Bulk modulus, by material and method

α-Mn2SiO4: calculated: HSE06 hybrid DFT 126 GPa; r2SCAN meta-GGA 130 GPa; PBE0 127 GPa | experiment: 131 GPa (olivine); 128.8 GPa (ultrasonic resonance)
delta-Ni2Si: calculated: r2SCAN meta-GGA 215 GPa; HSE06 hybrid DFT 199 GPa; DFT (PBEsol) 219 GPa | experiment: 147 GPa (Pbnm, third-order Birch-Murnaghan fit to 75 GPa, X-ray diffraction)
CaFeSi2O6 (C2/c): calculated: r2SCAN meta-GGA 118 GPa; HSE06 hybrid DFT 108 GPa; PBE0 108 GPa | experiment: 120 GPa (hedenbergite); 118 GPa (hedenbergite, adiabatic); 119 GPa (hedenbergite, K' assumed 4, DAC powder XRD)
BiTeI (P3m1): calculated: r2SCAN+rVV10 20.6 GPa; r2SCAN+D4 18 GPa | experiment: 20.5 GPa (third-order Birch-Murnaghan fit)
CrOCl (Pmmn): calculated: DFT (PBEsol) 25.9 GPa; r2SCAN0 38 GPa; DFT-LDA 48.5 GPa | experiment: 29 GPa (orthorhombic FeOCl-type layered ambient phase, single crystal, single-crystal x-ray diffraction in diamond anvil cell)
CeVO4 (I41/amd): calculated: PBE0 118 GPa; r2SCAN meta-GGA 109 GPa; DFT (PBEsol) 122 GPa | experiment: 125 GPa (zircon, powder, 300 K, high-pressure synchrotron XRD)
defect stannite ZnGa2Se4 (I-42m): calculated: r2SCAN+rVV10 50 GPa; r2SCAN meta-GGA 46 GPa | experiment: 47 GPa (defect stannite, powder, 300 K, high-pressure X-ray diffraction)
orthorhombic PbZrO3: calculated: r2SCAN meta-GGA 125 GPa | experiment: 102 GPa; 154 GPa (orthorhombic (I), Birch-Murnaghan fit with K' fixed at 4, high-pressure X-ray diffraction)